Task: estimate the PBEsol result for TiCoAl2 [P4/mmm, No. 123].
Answer: V/N 13.7 Å^3/atom

Q: What does PBEsol give for MgCd3SeTe3 [Amm2, No. 38]?
A: The CBM effective mass is 0.07 m₀.

Task: estimate the HSE06+BSE result for BaSi6N8O [Imm2] (-2.4% biaxial strain in the (001) plane).
Answer: ground-state direct-exciton binding energy 0.666 eV, first bright exciton energy EX 5.371 eV and index of refraction n at a wavelength of 589 nm accounting for electron-hole attraction 2.097

Task: estimate the PBEsol result for KBiIn2I5Cl [P1].
Answer: low-frequency dielectric constant 13.3

Task: estimate the BEEF-vdW result for K2NiF4-type Ca2SiO4 (-1% (100) biaxial strain).
Answer: V/N 10.9 Å^3/atom
In the lab, unstrained Ca2SiO4 (P21/c) shows a volume of 12.32 Å³/atom (diffraction).

Q: What does PBEsol give for NbRuIrCo [Pmmm] (-0.8% biaxial strain in the (001) plane)?
A: The density of states within about 0.2 eV of the Fermi energy is 0.848 states/eV per atom, the average electron speed at the Fermi level is 4.090 10⁵ m/s, the energy relative to the unstrained structure is 2.543 meV per atom and the average in-plane stress (tensile positive) is -3.725 GPa.

Q: What does SevenNet-l3i5 (machine-learned potential) give for BaPdGe3 [I4mm, No. 107] (-2% [110] uniaxial strain)?
A: The V/N is 22.4 Å^3/atom.

Q: What does r2SCAN give for BeZn3Te4 [P-43m, No. 215] (-1.5% (001) biaxial strain)?
A: The energy relative to the unstrained structure is 3.022 meV per atom and the average in-plane stress (tensile positive) is -1.220 GPa.

Q: What does PBEsol give for Na2LaBiS4 [P2/m, No. 10]?
A: The V/N is 24.1 Å^3/atom.

Q: What does HLE16 give for Cs2InCl5 [I4mm] (remark: doubtful)?
A: The mh* (harmonic average over directions) is 4.817 m₀.

Task: estimate the HISS result for FeRhPt4 [Amm2, No. 38].
Answer: total magnetic moment per atom 1.15 μB/atom

Q: What does r2SCAN+rVV10 give for BAl3N3P [Amm2, No. 38]?
A: The formation enthalpy is -1.13 eV per atom.